First-principles data

Calculations on LaVMnP2 (I-4m2) with GGA-PBEsol yield a magnetization M of 0.24 μB/atom. Calculations on Mn₂Fe₃Pt₂Ni₃ (P4/mmm, #123) with HISS (remark: not the ground state) yield a magnetization M of 2.03 μB/atom. Calculations on HfMnRhFe (F-43m, #216) with GGA-PBEsol (remark: doubtful: the cell is unstable against strain in DFT) yield a bulk modulus B of 193 GPa. With GGA-PBEsol, we obtain for PbCdSe2 (P63mc) a directionally averaged hole effective mass (harmonic mean) of 0.969 m_e. Calculations on C₃BrN (P2₁/m, #11) with PET-MAD-S 1.6+D3(BJ) (machine-learned potential) yield an atomic volume of 19.0 Å3/atom. Calculations on anatase-type tin dioxide with HSE yield a calculated density of 6.147 g/cm³, a ⟨dNN⟩ of 2.053 Å, an a-axis lattice constant of 3.991 Å, a c-axis lattice parameter of 10.22 Å and a smallest separation between any tin atom and another atom of 2.053 Å. As measured, SnO2 (cassiterite, P42/mnm) has a density of 6.99 g/cm³ (pure material). With GGA-PBEsol, we obtain for In₂CS (I-42d, #122) a theoretical Eg^dir of 0.641 eV. With LDA, we obtain for NiRu (Pm-3m) (on the lattice of NiFe) a theoretical bandgap of 0.00 eV. Calculations on C8H18N4O6 (P21/c) (at 1 GPa) with r2SCAN+rVV10 (remark: doubtful: the result may have an error that comes from the set-up or the analysis) yield an electron band mass of 5.16 m_e. Calculations on NaCu₂VS₄ (P-42m, #111) (+2.4% strain along [110], no Poisson relaxation) with SevenNet-l3i5 (machine-learned potential) yield a strain energy per atom of 1.931 meV atom⁻¹ and a uniaxial stress (tension positive) of 1.025 GPa. With r²SCAN, we obtain for Mg₆Si₂NF (Fm-3m, #225) (under biaxial strain of +0.8% in the (111) plane) an atomic volume of 15.7 Å3/atom. With r²SCAN, we obtain for BaBi2HfO6 (R3) a calculated density of 8.487 g/cm³, a ⟨dNN⟩ of 2.191 Å, an a-axis lattice constant of 6.069 Å, a c-axis lattice parameter of 15.27 Å and a mean bond length between the Ba site and its 6 nearest neighbours of 2.696 Å. With r²SCAN, we obtain for Cs₂CdSnTeSe₃ (Cm, #8) (remark: doubtful) an electron band mass of 0.58 m_e. With SevenNet-0 (machine-learned potential), we obtain for SrCaAu₂F₈ (I422, #97) a c44 of 27.04 GPa, an isotropic Poisson ratio (VRH) of 0.356, a polycrystalline longitudinal sound velocity of 3.924 km s⁻¹, a polycrystalline transverse sound velocity of 1.856 km s⁻¹ and a ΘD (elastic) of 248.3 K. Calculations on Rb₃SbF₆ (R3, #146) with DSH yield a theoretical bandgap of 8.32 eV. With mBEEF, we obtain for LaLuCu₂O₅ (Cm, #8) (uniaxial [010] strain of +3.6%) a density of states N(E) averaged over approximately EF ± 0.2 eV of 0.255 states/eV per atom. Calculations on ErPdAs (F-43m, #216) with PET-OMat-S (machine-learned potential) yield a lowest optical phonon frequency at Γ (imaginary shown as negative) of 140.9 1/cm. With BEEF-vdW, we obtain for W2TiMoS8 (P3m1) a ΔEf of -0.94 eV/atom. With LDA, we obtain for LiNi₅ (P-62m, #189) a density of states N(E) averaged over approximately EF ± 0.2 eV of 1.486 states/eV per atom, a spin polarization near the Fermi level of -71.33 % and a highest spin moment of any atom of 0.585 μ_B. Calculations on B6NP5 (Pmm2) with DD-RSH-CAM yield an onset energy of strong light absorption (abs. coeff. 10/μm) of 4.202 eV, a reflectance at 589 nm of 24.75 %, a refractive index at 589 nm of 2.980, an extinction coefficient k at 589 nm of 0.005, a refractive index at 193 nm of 4.479 and an extinction coefficient k at 193 nm of 1.802. With PET-OMAD-S (machine-learned potential), we obtain for V₄PbSiN₂ (P2/m, #10) an arithmetic mean of the Voigt and Reuss shear moduli of 50.05 GPa, a Young's modulus E in the Hill approximation of 136.6 GPa, an isotropic Poisson ratio (VRH) of 0.364, a polycrystalline longitudinal sound velocity of 5.470 km s⁻¹, a polycrystalline transverse sound velocity of 2.527 km s⁻¹ and a ΘD (elastic) of 366.4 K. Calculations on hübnerite (manganese tungstate) with WC yield an atomic volume of 11.3 Å3/atom. When it is measured, the volume is 11.58 Å³/atom (diffraction). With r2SCAN+D3(BJ), we obtain for SnW2O8 (P-3m1) a directionally averaged hole effective mass (harmonic mean) of 2.994 m_e. With GGA-PBEsol, we obtain for LaMn₃O₄ (Pm-3n, #223) a ΔEf of -1.80 eV/atom. With HSE, we obtain for Fe₅Ga₄Si (P4/mmm, #123) a theoretical bandgap of 0.00 eV. Calculations on Hf₂Sn₂C₃O (R-3m, #166) (under an applied pressure of 15 GPa) with r2SCAN+SOC yield an atomic volume of 12.3 Å3/atom. Calculations on fcc Ar (Fm-3m) (at 8 GPa) with B1WC yield a theoretical bandgap of 10.94 eV. In experiments on Ar (Fm-3m) at ambient pressure, the band gap is 14.16 eV (limit of the j=3/2 exciton series). With HSE, we obtain for SiGeS4 (I-4) (-3% biaxial strain in the (100) plane) (remark: doubtful) a directionally averaged hole effective mass (harmonic mean) of 1.063 m_e. Calculations on CsNaHgBi (R3m) with optB86b-vdW yield a theoretical bandgap of 0.00 eV. Calculations on Ge₃Si₂C (P3m1, #156) (shear strain of +3% between the [11-20] and [0001] directions) with r²SCAN yield a theoretical bandgap of 0.00 eV. Calculations on Cr₃Fe₃Ge₂ (R32, #155) (constrained to the Cr₃Mo₃Ge₂ lattice) with r²SCAN yield a density of states N(E) averaged over approximately EF ± 0.2 eV of 0.737 states/eV per atom, a spin polarization near the Fermi level of -27.03 % and a highest spin moment of any atom of 2.646 μ_B. Calculations on Ga₈Te₅Se₃ (Pm, #6) (Pm site ordering, fraction of unlike pairs = 47%) with r2SCAN+D3(BJ) yield a ΔEf of -0.50 eV/atom.